Simulation summary

Mo3S8W (space group Pmm2), neutral molybdenum vacancy (VMo) (site 3 of 3), 24-atom simulation cell; LDA (remark: doubtful: the moment doesn't fit the electron count, so bands are partly filled on this k-mesh); total spin magnetic moment of the cell 1.778 μB; largest local magnetic moment (spin contribution) 0.238 μB
GeSb2SeTe3 (space group R3m), 2D sheet, layer number N = 1; LDA (remark: doubtful); valence band maximum below the vacuum level 4.7 eV
In2SSe (space group P-3m1), 2D sheet, 3-layer slab; LDA; calculated electronic band gap 0.8 eV
galena (PbS) (space group Fm-3m), (110) surface, 6.3 Å film; PBEsol; work function Φ 4.3 eV; vs expt.: PbS (Fm-3m): work function = 4.8 eV
Ga6S3SeTe2, 2D sheet; MACE-MPA-0 (machine-learned potential); enthalpy of mixing from the two-dimensional end members Ga3TeSe2 and Ga3TeS2 of the same structure type 2.413 meV atom⁻¹
Hf3N4Ti (space group Cmmm), tungsten on the hafnium site (WHf) (site 1 of 2), 16.7% W doping; PBE; electronic DOS in a window of about ±0.4 eV centered on the Fermi energy 0.346 states/eV per atom
S8SnTi2Zr (space group C2/m), chlorine on the sulfur site (ClS) (site 4 of 4), 12.5% Cl doping; PBE+D3(BJ); a 23.49 Å; length of lattice vector b 3.485 Å; length of lattice vector c 6.239 Å; mean dopant–neighbour distance over the 3 closest atoms 2.676 Å; relative change in volume per atom 1.658 %
Al2GaLi3O6 (space group C2/m); SevenNet-0 (machine-learned potential) (remark: without LO-TO splitting); highest optical phonon frequency at Γ 654 cm^-1
scandium orthoaluminate (ScAlO3) (space group R3c); SevenNet-l3i5 (machine-learned potential); bulk modulus B_0 185 GPa; vs expt.: ScAlO3 (orthorhombic perovskite, Pnma): bulk modulus = 218 GPa (298 K)
monoclinic indium(II) selenide, 2D sheet, 3-layer slab; PBE+D3(BJ); EA 4.1 eV; vs expt.: InSe (layered, R3m): electron affinity = 4.45 eV (few layers)
SnSi5 (space group Imm2); r2SCAN; calculated width of the largest electronic gap close to E_F 0.504 eV; calculated E_gap (HOMO-LUMO) 0.504 eV
Ag2Cl6Re (space group R-3), cadmium on the silver site (CdAg), 25% Cd doping; rev-vdW-DF2; total spin magnetic moment of the cell 5 μB; largest local magnetic moment (spin contribution) 1.991 μB